Simulation summary

- Ag2In4Ni2BiSb3 (space group C2): PBEsol+DMFT largest lasting moment of a d shell in the paramagnet 0.060 μB, largest instantaneous moment of a d shell 0.961 μB, mass enhancement of the quasiparticles 1.117
- gallium(II) sulfide (space group No. 166), -3% uniaxial strain along [11-20], other dimensions held: rev-vdW-DF2 calculated band gap 1.53 eV [observed: GaS (3-layer polytype, R-3m): band gap = 2.55 eV (film, room-temperature photoluminescence)]
- W7Cu (space group C2/m): HISS volume 15.4 Å³ per atom
- NiIn₂ (space group No. 225): DFT-LDA density of states within about 0.2 eV of the Fermi level 0.418 states/eV per atom, mean Fermi velocity 10.12 10⁵ m/s